Simulation summary

## K2Mn2STeSe in Cm
PBEsol results
volume: 28.2 Å³/atom

## Nb4Mn3Fe in Pmmm, -0.8% biaxial strain in the (010) plane
PBEsol results
volume: 13.7 Å³/atom

## C8H8O2Te2 in P-1, -0.5% biaxial strain parallel to (001)
rVV10 results
volume: 11.4 Å³/atom

## Ti6PdSe2 in P-62m
N12 results
volume: 15.6 Å³/atom

## C10H10Cl2CdN6O2 in P-1, at 2 GPa
rVV10 results
volume: 9.9 Å³/atom

## AgZn5 in Cmmm
HSE12s results
volume: 15.6 Å³/atom

## HfWO4 in C2/m
PBEsol results
volume: 13.3 Å³/atom

## PdGe in P63/mmc
HSE06 results
volume: 16.7 Å³/atom
measured: PdGe (Pnma): volume 15.75 Å³/atom (diffraction)

## Sn2NiF6 in P-3, in the ferromagnetic phase
r2SCAN+rVV10 results
volume: 13.8 Å³/atom

## TaW3SSe7 in P3m1
r2SCAN+D3(BJ) results
volume: 20.6 Å³/atom

## SrAl2O4 in P21, -1.5% biaxial strain in the (010) plane
TPSS results
volume: 13.7 Å³/atom
measured: unstrained SrAl2O4 (P21): volume 13.71 Å³/atom (diffraction)

## KCu4S3 in P4/mmm
HSE06 results
volume: 17.7 Å³/atom

## Nb3W in Immm
PET-OMat-S (machine-learned potential) results
volume: 17.7 Å³/atom

## Y4PdNi2Zn in R-3m
BEEF-vdW results
volume: 21.1 Å³/atom

## Ga2S3 in I41md, uniaxially strained by -2% along [001]
HSE06 results
volume: 24.3 Å³/atom
measured: unstrained Ga2S3 (Cc): volume 21.34 Å³/atom (294 K, diffraction)

## Pb3O4 in Pbam, at 3 GPa
r2SCAN results
volume: 16.1 Å³/atom
measured: Pb3O4 (P42/mbc) at ambient pressure: volume 18.20 Å³/atom (293 K, diffraction)

## Sn3HfS3Se5 in P3m1, -2% biaxial strain parallel to (0001)
r2SCAN+rVV10 results
volume: 24.2 Å³/atom

## ordered MgSnS1.5Se0.5 in R-3m
r2SCAN results
volume: 21.8 Å³/atom

## Li2VF6 in P-31m
LDA+U results
volume: 9.5 Å³/atom

## InAlWO6 in P-31c, -1.2% biaxial strain in the (11-20) plane
PBEsol results
volume: 10.9 Å³/atom

## C4H5NO3 in P212121, at 4 GPa
SevenNet-0+D3(BJ) (machine-learned potential) results
volume: 7.7 Å³/atom
measured: C4H5NO3 (P212121) at ambient pressure: volume 9.41 Å³/atom (133 K, diffraction)

## HfPb2 in Cmcm
r2SCAN results
volume: 25.0 Å³/atom

## PbSnZnSe3 in I4mm, at 2 GPa
PET-MAD-S 1.6 (machine-learned potential) results
volume: 25.0 Å³/atom

## Ga2AlN3 in Cm, Cm site ordering, fraction of unlike pairs = 50%
PBEsol results
volume: 11.1 Å³/atom

## ordered Hg0.75Zn0.25Se0.5Te0.5 in R3m
PBEsol results
volume: 30.1 Å³/atom

## Rb2KAs in P63/mmc, +0.5% biaxial strain parallel to (0001)
PBEsol results
volume: 40.0 Å³/atom

## Ge3SSeTe in Cm
PBEsol results
volume: 22.5 Å³/atom

## RuO4 in C2/c
rev-vdW-DF2 results
volume: 15.3 Å³/atom

## Cu2NiSn in P4/mmm
HISS results
volume: 13.6 Å³/atom
measured: Cu2NiSn (Fm-3m): volume 13.26 Å³/atom (diffraction)

## Ta3Nb2CrC6 in P3m1
PBEsol results
volume: 10.6 Å³/atom

## ordered Sn0.5Si6.5Pb in P-42m
GFN1-xTB (tight binding) results
volume: 24.6 Å³/atom

## Rb2NaTa3S9 in P-3m1
PBEsol results
volume: 22.3 Å³/atom